Compound	Symmetry	System	Theory	Calculated smallest direct gap [eV]	expt.
LiBiO3 (lithium bismuthate)	P21/c, monoclinic	-	PBEsol	0.635	LiBiO3 (Pccn): optical gap = 1.8 eV (diffuse reflectance)
NaBiTi2O6	R3	-	r2SCAN	3.126	NaBiTi2O6 (alloy, R3c): band gap = 3.26 eV (diffuse reflectance)
cubic germanium(II) telluride	-	-	HSEsol	0.354	-
ReO3-type tungstic oxide	-	+3% uniaxial strain along [111], other dimensions held	GW (G₀W₀@PBE)	1.841	unstrained WO3 (P21/c): smallest direct gap = 3.5 eV (direct optical gap, photoelectrochemical)
MoSSe	-	two-dimensional structure	PBEsol	1.705	-
2H-copper indium oxide	P63/mmc, hexagonal	-	HSE06	2.633	-
B4NP3	Pmm2, orthorhombic	-	B3LYP	2.369	-
Ge5Si	P3m1, trigonal	at 0.5 GPa	r2SCAN+SOC	0.636	-
AlTaO4 (aluminum orthotantalate)	C2/m, monoclinic	+1.5% biaxial strain in the (001) plane	HSE06@PBE	6.220	-
AlInPAs	R3m, rhombohedral	-1% biaxial strain in the (0001) plane	PBE0@PBE	2.154	-
CsSnCl3 (cesium trichlorostannate)	Pm-3m, cubic	on the lattice of CsSnBr3	WC	1.180	CsSnCl3 (Pm-3m): optical gap = 2.83 eV (at room temperature, by diffuse reflectance, on a powder)
GeScSbSe4	I-4m2, tetragonal	-	r2SCANh	0.416	-
ZnSn2GeO4	Cm	-	HSE06@PBE	2.756	-
Mg4GeSiO8	P3m1, trigonal	-	revPBE	3.590	-
Ge3Si	P-6m2, hexagonal	+2% uniaxial strain along [0001], other dimensions held	HSE06	1.009	-
Al2YN3	P-3m1, trigonal	-	rSCAN	1.796	-
ReSSe	P-1, triclinic	-1% biaxial strain in the (001) plane	HSE06@PBE	1.821	unstrained ReSSe (alloy, P-1): optical gap = 1.39 eV (exciton peak in optical absorption)
Ge2Si3	R-3m, rhombohedral	-	PBEsol	0.987	-
NaHS (sodium bisulfide)	P21/m, monoclinic	+5.4% shear strain between [001] and [010]	HSE06	4.398	-
AgInClBr	Amm2	-0.5% uniaxial strain along [100]	HSE06@PBE	2.706	-
InLiPCl	R3m, rhombohedral	-	LDA	1.450	-
InScN2	P3m1, trigonal	-	GW (G₀W₀@PBE)	2.019	-
wurtzite CdTe	P63mc	-	HSE06@PBE	1.327	CdTe (wurtzite, P63mc): band gap = 1.53 eV (nanostructure, micro-photoluminescence)
BAs (boron monoarsenide)	P-6m2, hexagonal	-	HSE06	1.043	BAs (zinc blende, F-43m): smallest direct gap = 4.12 eV (300 K, spectroscopic ellipsometry)